We ran DFT (PBEsol) on bcc iron (1 1 0) (8.0 Å film) (remark: doubtful: it includes the strain energy of another functional's geometry) and found that its surface energy γ is 2.9 J/m^2. Experimentally, Fe (δ, Im-3m) has a mean surface energy of 1.91 J/m² (at melting point, in argon, zero creep).

We ran DFT (PBE) on a neutral tantalum monovacancy (V<sub>Ta</sub>) in Li2 Nb1 O6 Ta1 in R3 (40-atom cell) and found that its mean outward NN displacement Δr around the defect is 0.306 Å and its maximum displacement of a host atom from its unrelaxed position is 0.681 Å.

When an indium-on-zinc substitution (In<sub>Zn</sub>) in Cu<sub>2</sub>ZnSnS<sub>4</sub> (CZTS) in I-4 (1 in 4) is calculated with DFT (PBEsol), the substitution energy is 1.0 eV.

We ran r2SCAN meta-GGA on a (001) film of ordered In<sub>0.5</sub>Ga<sub>0.5</sub>Bi (about 15 Å thick) (remark: doubtful) and found that its density of electronic states g(E) within roughly 0.2 eV on either side of the Fermi level is 0.326 states/eV per atom.

We ran DFT (PBE) on Cu2Sb-type manganese aluminum germanide (0 0 1) in P4/nmm (5.8 Å film) and found that its workfunction is 4.5 eV.

When hexagonal lutetium oxide (0001) (17.2 Å film) is calculated with HSE06@PBE, the theoretical smallest valence-to-conduction band gap at the same k-point is 5.652 eV. In experiments on bulk Lu2O3 (Ia-3), the band gap is 5.79 eV (optical spectra).

We ran PET-MAD-S 1.6+D3(BJ) (machine-learned potential) on the (001) surface of Al2SiO5 in Cmcm (9.1 Å film) and found that its surface energy γ is 1.6 J/m^2.

When zinc-blende aluminum antimonide (1 1 0) (8.7 Å film) is calculated with LAK, the surface energy γ is 0.7 J/m^2.

We ran rSCAN on ordered In<sub>1.5</sub>Ga<sub>0.5</sub>O<sub>3</sub> in R3 (remark: doubtful: it includes the strain energy of another functional's geometry) and found that its ΔH<sub>f</sub> is -1.9 eV per atom.

When Co2SbAsSe2 in P21 is calculated with DFT (PBEsol), the shear sound speed (polycrystalline) is 3.371 km/s and the Debye temperature from elastic constants is 437.5 K.

We ran r2SCAN+SOC on a (110) film of Ag1 Se1 (about 10 Å thick, with Br for the outermost Se) and found that its workfunction is 6.0 eV.

We ran DFT (PBE) on Pb2ZrTiO6 in I4mm (remark: doubtful: it includes the strain energy of another functional's geometry) and found that its mixing enthalpy with respect to P4mm PbTiO<sub>3</sub> and P4mm PbZrO<sub>3</sub> is 7.119 meV atom⁻¹.

We ran DFT-LDA on a (001) film of Nb (niobium) (about 10 Å thick, with Ti for the outermost Nb) and found that its density of electronic states g(E) within roughly 0.2 eV on either side of the Fermi level is 1.306 states/eV per atom.

We ran DFT (PBEsol) on a neutral aluminum monovacancy (V<sub>Al</sub>) (site 2 of 2) in Al<sub>2</sub>S<sub>3</sub> (aluminum sulfide) in Cc (30-atom cell) and found that its M<sub>tot</sub> per cell is 0.978 Bohr magnetons and its largest atomic spin magnetic moment is 0.361 Bohr magnetons.

We ran PBE+D3(BJ) on the (0 0 1) face of Cu<sub>2</sub>Sb (dicopper antimonide) in P4/nmm (6.2 Å film) (remark: doubtful) and found that its density of electronic states g(E) within roughly 0.2 eV on either side of the Fermi level is 0.371 states/eV per atom.

We ran DFT-LDA on hexagonal sodium phosphide (0001) (4.4 Å film) and found that its conduction band minimum below the vacuum level is 1.6 eV.

We ran r2SCAN meta-GGA on Ba4 O12 Pb1 Sn1 Zr2 in I4/mmm (remark: doubtful: it includes the strain energy of another functional's geometry) and found that its ΔH<sub>f</sub> is -3.0 eV per atom.

We ran DFT-LDA on a neutral Li interstitial in CuAlTe2 in R3m (28-atom cell, from the pure elements) (remark: doubtful: it includes the strain energy of another functional's geometry) and found that its E<sub>form</sub> is -0.8 eV.

We ran B3LYP on Si substituting for Ga (next to 4 As) in Ga2AlPAs2 in P3m1 (25% Si) and found that its theoretical energy separation between the highest filled and lowest empty states is 0.000 eV.

When a sheet of As1 Bi4 Cl1 Te4 in C2/m (1 layer) is calculated with PBE+D3(BJ), the ⟨d<sub>NN</sub>⟩ is 3.023 Å, the geometric thickness (center to center of the outermost atoms) is 7.304 Å, the unit-cell parameter a is 4.266 Å and the unit-cell edge length b is 7.398 Å.

We ran DFT-LDA on the (11-20) surface of InAl2Sb3 in P3m1 (6.7 Å film) and found that its conduction band minimum below the vacuum level is 4.7 eV.

When a chlorine-on-bromine substitution (Cl<sub>Br</sub>) (next to 3 Pb) in Br2 I4 Pb2 Sn1 in P3m1 (1 in 8) is calculated with PBE+D3(BJ), the substitution energy is -0.2 eV.

When a neutral hydrogen interstitial defect (H<sub>i</sub>) in C15 YRh<sub>2</sub> (24-atom cell, Y-rich) is calculated with DFT (PBEsol), the E<sub>form</sub> is 0.1 eV.

When Ga1 In1 O6 Sc2 in R3 is calculated with MACE-MPA-0+D3(BJ) (machine-learned potential), the G<sub>Hill</sub> is 73.52 GPa, the VRH Young's modulus is 192.7 GPa, the maximum zone-centre phonon frequency ω<sub>max</sub> of the modelled cell is 631.0 1/cm, the mixing enthalpy with respect to R32 ScInO<sub>3</sub> and R32 ScGaO<sub>3</sub> is 0.449 meV atom⁻¹, the Poisson's ratio (Voigt–Reuss–Hill average) is 0.310 and the v<sub>L</sub> (polycrystal) is 7.080 km/s.